Al2InNP2 (space group P3m1) by DFT-PBEsol → E_f -0.4 eV per atom
Cu2MgSiS3Se (space group Cm) by DFT (LDA) → volume per atom 19 Å³ per atom
Cs2AsOF5 (space group I4mm) by vdW-DF-cx → E_f -2.4 eV per atom
VSi2I6 (space group C2/m) by hybrid DFT (HSE06) → magnetic moment 0.3 μB per atom
NiNb2 (space group I4/mcm) by HSE12 → volume per atom 15 Å³ per atom
ZrBaP2 (space group R-3m) by DFT (LDA) → minimum optical phonon frequency ω_min at the Γ point (imaginary modes negative) 105.7 cm^-1
SnZn2SeS3 (space group Cm) by DFT-PBEsol → volume per atom 23 Å³ per atom
Pt3Rh (space group Pm-3m) by DFT-PBEsol → E_f 0.0 eV per atom
Ti3O (space group R-3c), using the Zr3O cell parameters by PET-MAD-S 1.6 (machine-learned potential) → minimum optical phonon frequency ω_min at the Γ point (imaginary modes negative) 81.53 cm^-1
tetragonal BaO2 (space group I4/mmm), -1.5% [110] uniaxial strain by DFT (r2SCAN) → strain energy per atom 1.854 meV/atom, axial stress under uniaxial loading (tensile positive) -2.212 GPa
ZnCd2MgSe4 (space group R3m) by MACE-MPA-0 (machine-learned potential) → polycrystalline shear modulus in the Voigt-Reuss-Hill approximation 15.85 GPa, polycrystalline Young's modulus (Hill) 42.49 GPa, elastic stiffness coefficient c11 69.91 GPa, elastic stiffness coefficient c12 33.38 GPa, elastic stiffness coefficient c13 28.48 GPa, elastic stiffness coefficient c33 79.29 GPa
InW3 (space group Pm-3n) by MS-PBEl → E_f 0.4 eV per atom
Al4GeSiO10 (space group Amm2) by DFT-PBEsol → static relative permittivity 11
rutile OsO2, +5.4% shear, axes [110] and [001] by r2SCAN+SOC → density of states within about 0.2 eV of the Fermi energy 0.397 states/eV per atom, strain energy per atom 10.82 meV/atom, shear stress 6.012 GPa
Al6Os3Ti2Hf (space group Imm2) by hybrid DFT (HSE06) → calculated band-gap energy 0.6 eV
PdMgTe (space group F-43m) by MS1 → calculated band-gap energy 0.0 eV
Sc2O2S (space group P-3m1) by DFT-PBEsol → electron band mass 0.78 m_e
In2CuPd3 (space group P4/mmm) by DFT-PBEsol → minimum optical phonon frequency ω_min at the Γ point (imaginary modes negative) 77.78 cm^-1
Al2Ta3Ti3C4 (space group P-3m1) by DFT-PBEsol → minimum optical phonon frequency ω_min at the Γ point (imaginary modes negative) 66.49 cm^-1, phonon resistivity ρph perpendicular to c at room temperature 33.75 μΩ-cm, c-axis electron-phonon resistivity at room temperature 166.8 μΩ-cm, λe-ph 0.642, electronic mean free path ℓ at room temperature 8.532 nm
AgHf (space group Pmma) by hybrid DFT (HSE06) → E_f 0.2 eV per atom
PbRbSbCl6 (space group P312), under an applied pressure of 0.5 GPa by DFT (r2SCAN) → volume per atom 34 Å³ per atom
B2 AlRu (space group Pm-3m) by r2SCAN-L → density of states within about 0.2 eV of the Fermi energy 0.801 states/eV per atom, mean Fermi speed 5.483 10⁵ m/s, direction-averaged Drude plasma frequency 7.716 eV, ρ × λ (directional average) 5.610 10⁻¹⁶ Ω m²
Mg6GeO8 (space group Fm-3m) by rigid-ion Morse (force field) (remark: without LO-TO splitting) → top zone-centre optical mode 804 cm^-1
HgAg2SiS2Te2 (space group Fmm2) by SOGGA → volume per atom 26 Å³ per atom
HfZrS3Te (space group P3m1) by HSE06+D3(BJ) → elastic stiffness coefficient c33 57.62 GPa, elastic stiffness coefficient c44 16.64 GPa, ν_VRH 0.212
Ru2MoW (space group P4/mmm) by DFT (r2SCAN) (remark: doubtful) → ρ(300 K) 17 μΩ-cm
Al2Ga2P2NSb (space group Pmm2) by PET-OMAD-S (machine-learned potential) → E_f -0.3 eV per atom
V2NbCN2 (space group Amm2) by hybrid DFT (HSE06) (remark: doubtful: it includes the strain energy of another functional's geometry) → E_f -0.9 eV per atom
ZnHgO2 (space group I-42d) by DFT (r2SCAN) (remark: without LO-TO splitting) → top zone-centre optical mode 531 cm^-1
In2O3 (space group P-42_1c) by DFT (r2SCAN) → mean clamped-ion dielectric constant 4.205, long-wavelength index of refraction (isotropic average) 2.051 [experiment: In2O3 (Ia-3): electronic permittivity = 4.08 (single crystal), refractive index = 1.9985 (minimum-deviation prism)]
SnTaSe2 (space group P-6m2), -2.25% [1-100] uniaxial strain by MACE-MPA-0 (machine-learned potential) → minimum optical phonon frequency ω_min at the Γ point (imaginary modes negative) 25.90 cm^-1
AlB5N6 (space group P3m1), under an applied pressure of 5 GPa by DFT-PBEsol (remark: without LO-TO splitting) → top zone-centre optical mode 1261 cm^-1